Computed values

With PBEsol, we obtain for GeO4Zr (P4/nbm, No. 125) (remark: without LO-TO splitting) a highest-frequency Γ mode without LO–TO splitting of 799 cm-1. When GeO4Zr (I41/a) is measured, the highest zone-centre phonon is 802 cm⁻¹ (powder, Raman spectroscopy). Calculations on MgZnO2 (P4/mmm) with LDA (remark: without LO-TO splitting) yield a highest-frequency Γ mode without LO–TO splitting of 517 cm-1. With GFN1-xTB (tight binding), we obtain for CNTiV (P4/mmm, No. 123) (remark: without LO-TO splitting) a highest-frequency Γ mode without LO–TO splitting of 588 cm-1. With r2SCAN, we obtain for CdPbSe2 (R-3m, No. 166) (remark: without LO-TO splitting) a highest-frequency Γ mode without LO–TO splitting of 156 cm-1.